CHfN2Zr2 (No. 164) by PET-OMat-S (machine-learned potential) -> G_Hill 148.3 GPa, modulus of elasticity (Hill average) 365.9 GPa, second-order elastic constant C11 426.9 GPa, second-order elastic constant C12 128.4 GPa, second-order elastic constant C13 138.9 GPa, second-order elastic constant C33 393.5 GPa
BGaInP3 (No. 156) by PET-OMat-S (machine-learned potential) -> G_Hill 44.57 GPa, modulus of elasticity (Hill average) 112.8 GPa, second-order elastic constant C11 127.7 GPa, second-order elastic constant C12 48.01 GPa, second-order elastic constant C13 44.99 GPa, second-order elastic constant C33 203.6 GPa
NiRu3 (No. 187) by PET-OMAD-S (machine-learned potential) -> G_Hill 142.9 GPa, modulus of elasticity (Hill average) 368.2 GPa, second-order elastic constant C11 507.4 GPa, second-order elastic constant C12 187.8 GPa, second-order elastic constant C13 176.5 GPa, second-order elastic constant C33 514.3 GPa
AlB2-type B2Zr (No. 191), at a pressure of 5 GPa by PET-OMAD-S (machine-learned potential) -> G_Hill 212.3 GPa, modulus of elasticity (Hill average) 489.0 GPa, second-order elastic constant C11 535.7 GPa, second-order elastic constant C12 47.85 GPa, second-order elastic constant C13 140.9 GPa, second-order elastic constant C33 380.5 GPa; vs lab value: B2Zr (P6/mmm) at ambient pressure: shear modulus 220 GPa (ceramic), Young's modulus 500 GPa (298 K, common value for TiB2, B2Zr and HfB2), C13 120.5 GPa (single crystal, 300 K); B2Zr (hexagonal, P6/mmm) at ambient pressure: C11 568 GPa, C12 57 GPa, C33 436 GPa
rock-salt OSr, at a pressure of 9 GPa by PET-OMAD-S (machine-learned potential) -> G_Hill 61.61 GPa, modulus of elasticity (Hill average) 159.8 GPa, second-order elastic constant C11 263.3 GPa, second-order elastic constant C12 65.13 GPa, second-order elastic constant C44 44.39 GPa, ν_H 0.297; vs lab value: OSr (Fm-3m) at ambient pressure: Young's modulus 146.9 GPa (240 K, Hill average of single-crystal elastic constants), C12 46 GPa (298 K); OSr (NaCl type, Fm-3m) at ambient pressure: C44 56 GPa (single crystal, 298 K, adiabatic); OSr (cubic, Fm-3m) at ambient pressure: shear modulus 59 GPa (293 K, polycrystal average from single-crystal data), Poisson's ratio 0.21 (polycrystal, 293 K); OSr (rock salt, Fm-3m) at ambient pressure: C11 160.1 GPa (single crystal)
Al3Rh (No. 221) by PET-OMat-S (machine-learned potential) -> G_Hill 50.79 GPa, modulus of elasticity (Hill average) 135.8 GPa, second-order elastic constant C11 208.2 GPa, second-order elastic constant C12 103.8 GPa, second-order elastic constant C44 49.86 GPa, ν_H 0.337
Nb (Im-3m) by DFT-PBEsol -> G_Hill 31.55 GPa, modulus of elasticity (Hill average) 89.53 GPa, second-order elastic constant C11 269.3 GPa, second-order elastic constant C12 140.5 GPa, second-order elastic constant C44 18.71 GPa, ν_H 0.419; vs lab value: shear modulus 37.5 GPa (bcc), Young's modulus 103 GPa (wire), C11 236 GPa (bcc, single crystal), C12 132 GPa (single crystal, 298 K), C44 28.7 GPa (bcc, single crystal, adiabatic), Poisson's ratio 0.4 (bcc, 298 K)
AuIn2 (Fm-3m) by PET-OMAD-S (machine-learned potential) -> G_Hill 15.23 GPa, modulus of elasticity (Hill average) 42.50 GPa, second-order elastic constant C11 85.27 GPa, second-order elastic constant C12 58.80 GPa, second-order elastic constant C44 16.73 GPa, ν_H 0.395
O3SZn4 (No. 215) by PET-OMAD-S (machine-learned potential) -> G_Hill 32.83 GPa, modulus of elasticity (Hill average) 90.23 GPa, highest Gamma-point phonon wavenumber of the calculated cell 466.3 cm-1, ΔH_mix relative to ZnS (F-43m) and ZnO (F-43m) 70.35 meV atom⁻¹, ν_H 0.374, v_L (polycrystal) 5.554 km s⁻¹
Ga3NP2 (No. 119) by DFT-PBEsol -> G_Hill 60.76 GPa, modulus of elasticity (Hill average) 152.9 GPa, second-order elastic constant C11 202.3 GPa, second-order elastic constant C12 42.10 GPa, second-order elastic constant C13 77.19 GPa
chalcopyrite AlCuS2 (No. 122) by DFT-PBEsol -> G_Hill 35.92 GPa, modulus of elasticity (Hill average) 95.20 GPa, second-order elastic constant C11 119.5 GPa, second-order elastic constant C12 73.87 GPa, second-order elastic constant C13 76.82 GPa, second-order elastic constant C33 123.0 GPa
ordered Ba0.5Sr0.5Al4 (No. 65) by PET-OMAD-S (machine-learned potential) -> G_Hill 20.20 GPa, modulus of elasticity (Hill average) 53.48 GPa, highest Gamma-point phonon wavenumber of the calculated cell 346.2 cm-1, ΔH_mix relative to SrAl4 (I4/mmm) and BaAl4 (I4/mmm) 1.300 meV atom⁻¹, ν_H 0.324, v_L (polycrystal) 4.868 km s⁻¹
gamma-CuTi (No. 129) by PET-OMAD-S (machine-learned potential) -> G_Hill 62.07 GPa, modulus of elasticity (Hill average) 161.1 GPa, second-order elastic constant C11 176.9 GPa, second-order elastic constant C12 127.6 GPa, second-order elastic constant C13 97.95 GPa, second-order elastic constant C33 196.4 GPa; vs lab value: CuTi (amorphous): Young's modulus 96.7 GPa (293 K)
AgBr4Li3 (No. 221) by PET-OMAD-S (machine-learned potential) -> G_Hill 14.73 GPa, modulus of elasticity (Hill average) 38.83 GPa, highest Gamma-point phonon wavenumber of the calculated cell 156.0 cm-1, ΔH_mix relative to AgBr (Fm-3m) and LiBr (Fm-3m) 10.35 meV atom⁻¹, ν_H 0.318, v_L (polycrystal) 3.543 km s⁻¹
zinc-blende AlAs (No. 216) by DFT (LDA) -> G_Hill 40.76 GPa, modulus of elasticity (Hill average) 103.6 GPa, second-order elastic constant C11 111.9 GPa, second-order elastic constant C12 57.09 GPa, second-order elastic constant C44 53.22 GPa; vs lab value: shear modulus 44 GPa, Young's modulus 116 GPa, C11 119.3 GPa (zinc blende, 300 K), C12 57 GPa (zincblende, 298 K), C44 57.2 GPa (zinc blende, 300 K)
Ta (Im-3m), at 12 GPa by PET-OMAD-S (machine-learned potential) -> G_Hill 32.31 GPa, modulus of elasticity (Hill average) 92.40 GPa, second-order elastic constant C11 255.0 GPa, second-order elastic constant C12 202.3 GPa, second-order elastic constant C44 37.00 GPa, ν_H 0.430; vs lab value: Ta (Im-3m) at ambient pressure: Young's modulus 186 GPa (bulk), C11 260.9 GPa (single crystal, 298 K); Ta (bcc, Im-3m) at ambient pressure: shear modulus 69.2 GPa, C12 161 GPa, Poisson's ratio 0.35 (soft annealed); Ta (cubic, Im-3m) at ambient pressure: C44 82.6 GPa (single crystal, 298 K)
B2PSb (No. 115) by PET-OMAD-S (machine-learned potential) -> G_Hill 91.17 GPa, modulus of elasticity (Hill average) 221.8 GPa, highest Gamma-point phonon wavenumber of the calculated cell 727.0 cm-1, ΔH_mix relative to BP (F-43m) and BSb (F-43m) 117.3 meV atom⁻¹, ν_H 0.216, v_L (polycrystal) 7.073 km s⁻¹
AgAl3 (No. 187) by PET-OMAD-S (machine-learned potential) -> G_Hill 24.85 GPa, modulus of elasticity (Hill average) 68.40 GPa, second-order elastic constant C11 126.7 GPa, second-order elastic constant C12 72.61 GPa, second-order elastic constant C13 74.02 GPa, second-order elastic constant C33 137.1 GPa
ordered Sn0.5Ge0.5O2 (No. 109) by DFT-PBEsol -> G_Hill 94.72 GPa, modulus of elasticity (Hill average) 245.4 GPa, highest Gamma-point phonon wavenumber of the calculated cell 797.4 cm-1, ΔH_mix relative to SnO2 (P42/mnm) and GeO2 (P42/mnm) 44.91 meV atom⁻¹, ν_H 0.296, v_L (polycrystal) 7.077 km s⁻¹
TiPdGe (F-43m) by PET-OMat-S+D3(BJ) (machine-learned potential) -> G_Hill 55.27 GPa, modulus of elasticity (Hill average) 148.0 GPa, second-order elastic constant C11 200.0 GPa, second-order elastic constant C12 130.1 GPa, second-order elastic constant C44 75.17 GPa, ν_H 0.339
AlCu (No. 194) by EAM (force field) (remark: doubtful: it relaxed to a cell whose proportions differ from the given one's by over 8%) -> G_Hill 31.48 GPa, modulus of elasticity (Hill average) 85.31 GPa, second-order elastic constant C11 135.6 GPa, second-order elastic constant C12 82.84 GPa, second-order elastic constant C13 68.23 GPa, second-order elastic constant C33 175.6 GPa; vs lab value: AlCu (C2/m): Young's modulus 155 GPa
zinc-blende AlSb, at a pressure of 6 GPa by DFT-PBEsol -> G_Hill 28.11 GPa, modulus of elasticity (Hill average) 75.37 GPa, second-order elastic constant C11 103.3 GPa, second-order elastic constant C12 66.49 GPa, second-order elastic constant C44 37.32 GPa; vs lab value: AlSb (F-43m) at ambient pressure: Young's modulus 83 GPa (polycrystal, 298 K); AlSb (cubic ZnS structure, F-43m) at ambient pressure: C12 44.3 GPa; AlSb (sphalerite, F-43m) at ambient pressure: C11 89.39 GPa (300 K, ultrasonic wave propagation), C44 41.55 GPa (300 K, ultrasonic wave propagation); AlSb (zincblende, F-43m) at ambient pressure: shear modulus 31.1 GPa (isotropic polycrystal average)
AsBi3Y4 (No. 221) by PET-OMAD-S (machine-learned potential) -> G_Hill 36.18 GPa, modulus of elasticity (Hill average) 91.14 GPa, highest Gamma-point phonon wavenumber of the calculated cell 167.8 cm-1, ΔH_mix relative to YAs (Fm-3m) and YBi (Fm-3m) 63.45 meV atom⁻¹, ν_H 0.260, v_L (polycrystal) 3.820 km s⁻¹
AlCNb (No. 129) by PET-MAD-S 1.6 (machine-learned potential) (remark: doubtful: the cell is unstable against strain in DFT) -> G_Hill 88.93 GPa, modulus of elasticity (Hill average) 230.8 GPa, second-order elastic constant C11 315.2 GPa, second-order elastic constant C12 200.8 GPa, second-order elastic constant C13 124.2 GPa, second-order elastic constant C33 233.6 GPa
zinc-blende ZnS (F-43m), +1.2% biaxial strain in the (001) plane by DFT-PBEsol -> G_Hill 34.49 GPa, modulus of elasticity (Hill average) 89.97 GPa, energy difference ΔE with respect to the unstrained lattice 1.156 meV atom⁻¹, ν_H 0.304, v_L (polycrystal) 5.411 km s⁻¹; vs lab value: ZnS (F-43m): Young's modulus 74 GPa (polycrystal, CVD, treated at high temperature and pressure); unstrained ZnS (F-43m): Poisson's ratio 0.28 (Cleartran grade); unstrained ZnS (sphalerite, F-43m): shear modulus 31.5 GPa (298 K); unstrained ZnS (β, F-43m): longitudinal speed of sound 5.51 km/s
wurtzite ZnSe (P63mc) by PET-OMAD-S (machine-learned potential) -> G_Hill 29.04 GPa, modulus of elasticity (Hill average) 75.71 GPa, second-order elastic constant C11 106.1 GPa, second-order elastic constant C12 49.12 GPa, second-order elastic constant C13 36.73 GPa, second-order elastic constant C33 120.3 GPa; vs lab value: ZnSe (F-43m): shear modulus 29.1 GPa, Young's modulus 70.3 GPa
ordered InP0.5Sb0.5 (No. 160) by PET-OMAD-S (machine-learned potential) -> G_Hill 20.75 GPa, modulus of elasticity (Hill average) 54.66 GPa, second-order elastic constant C11 81.39 GPa, second-order elastic constant C12 33.78 GPa, second-order elastic constant C13 31.38 GPa, second-order elastic constant C33 92.06 GPa
rutile SnO2 (P42/mnm) by PET-OMAD-S (machine-learned potential) -> G_Hill 47.86 GPa, modulus of elasticity (Hill average) 132.0 GPa, second-order elastic constant C11 187.1 GPa, second-order elastic constant C12 185.5 GPa, second-order elastic constant C13 136.5 GPa, second-order elastic constant C33 387.4 GPa; vs lab value: shear modulus 101.8 GPa (rutile), Young's modulus 263 GPa (298 K), C11 262 GPa (single crystal, ultrasonic pulse superposition), C12 177 GPa (single crystal, ultrasonic pulse superposition), C13 155.5 GPa (cassiterite (rutile structure), 298 K), C33 449.6 GPa (cassiterite (rutile structure), 298 K)
MoN2Ti (No. 44) by r²SCAN+rVV10 -> G_Hill 252.1 GPa, modulus of elasticity (Hill average) 607.1 GPa, ν_H 0.204, v_L (polycrystal) 9.632 km s⁻¹, transverse acoustic velocity v_T in polycrystalline form 5.873 km s⁻¹, θ_D from the mean sound velocity 903.7 K
zinc-blende AsGa by DFT-PBEsol -> G_Hill 43.06 GPa, modulus of elasticity (Hill average) 107.0 GPa, second-order elastic constant C11 109.3 GPa, second-order elastic constant C12 49.22 GPa, second-order elastic constant C44 54.82 GPa; vs lab value: shear modulus 48.8 GPa (zincblende, isotropic polycrystal average), Young's modulus 117 GPa, C11 122.1 GPa (298 K), C12 53.72 GPa (single crystal, 300 K), C44 59.4 GPa (zinc blende)
D022 Al3V by PET-OMAD-S (machine-learned potential) -> G_Hill 91.05 GPa, modulus of elasticity (Hill average) 216.1 GPa, second-order elastic constant C11 216.9 GPa, second-order elastic constant C12 92.64 GPa, second-order elastic constant C13 42.10 GPa, second-order elastic constant C33 247.5 GPa
BeTe (No. 216), at a pressure of 2 GPa by PET-OMAD-S (machine-learned potential) -> G_Hill 39.75 GPa, modulus of elasticity (Hill average) 99.43 GPa, second-order elastic constant C11 103.2 GPa, second-order elastic constant C12 48.08 GPa, second-order elastic constant C44 50.79 GPa, ν_H 0.251; vs lab value: BeTe (F-43m): C11 89 GPa (film, Raman frequencies of folded acoustic phonons)